formula & space group & case & functional & remark & total magnetic moment per atom [μB/atom] & measured \\
\hline
Ba$_{2}$CoIr$_{3}$As$_{4}$ & C222 & - & HSE06 & - & 0.1 & - \\
YTiSe & P4/nmm & - & PBEsol & - & 0.2 & - \\
Ti$_{4}$WCu$_{3}$ & P4/mmm & - & r2SCAN & - & 0.3 & - \\
Cu3Au-type VPt$_{3}$ & - & -3% uniaxial strain along [001] & HISS & - & 0.3 & unstrained VPt3 (Pm-3m): saturation moment per atom 0.025 μB (4.2 K, high-field magnetization to 150 kOe) \\
ZrVBr$_{6}$ & P-31m & - & r2SCAN+D3(BJ) & - & 0.0 & - \\
Fe$_{2}$Pd$_{5}$Pt & I4/mmm & - & PBEsol & - & 1.1 & - \\
fluorite-type erbium dihydride & - & - & r2SCAN & - & 0.9 & - \\
rhombohedral BiFeO$_{3}$ & - & -3% biaxial strain in the (0001) plane & PBEsol0 & - & 0.0 & BiFeO3 (perovskite): saturation moment per atom 0.01 μB (in a saturating field, 5 K, weak ferromagnetism of canted antiferromagnet, epitaxial film, SQUID magnetometry) \\
L12 TiCo3 & Pm-3m & +1.5% biaxial strain in the (001) plane & rSCAN & doubtful & 0.7 & - \\
Ca$_{2}$MnO$_{3}$ & Immm & on the lattice of Ca2CuO3 & PBEsol & - & 0.5 & - \\
Ba4Mn4Sn3Ge & I4mm & - & HSE06 & not the ground state & 1.6 & - \\
EuAg$_{5}$ & F-43m & - & HISS & - & 1.3 & - \\
TiMnTe4 & P-3m1 & at 1.5 GPa & PBEsol+SOC & - & 0.5 & - \\
Au3AgNi2 & P4/mmm & - & PBEsol & - & 0.0 & - \\
NiY$_{2}$SiO$_{6}$ & R-3 & - & DD-r2SCANH & - & 0.2 & - \\
MnSc$_{2}$S$_{2}$Se$_{2}$ & P1 & - & PBEsol & - & 0.7 & - \\
FeIr$_{2}$Rh & I-4m2 & at 4 GPa & WC & - & 0.7 & - \\
PtCo4Pd & P2/m & - & LDA & - & 1.2 & - \\
La$_{2}$InFeO$_{6}$ & R-3 & - & HISS & not the ground state & 0.5 & - \\
MnOs2Al3 & Cmmm & on the lattice of MnFe2Al3 & HSE06 & - & 0.0 & - \\
Li$_{2}$ReBr$_{2}$Cl$_{4}$ & P-1 & - & HSE06 & not the ground state & 0.3 & - \\
NiCu$_{2}$Pt & P4/mmm & on the lattice of NiCu2In & r2SCAN & - & 0.2 & - \\
DyV$_{2}$O$_{6}$ & P-31m & - & PBEsol+SOC & - & 0.4 & - \\
ordered Mo$_{0.5}$W$_{0.5}$Au$_{5}$ & C2/m & - & HSE06 & - & 0.1 & - \\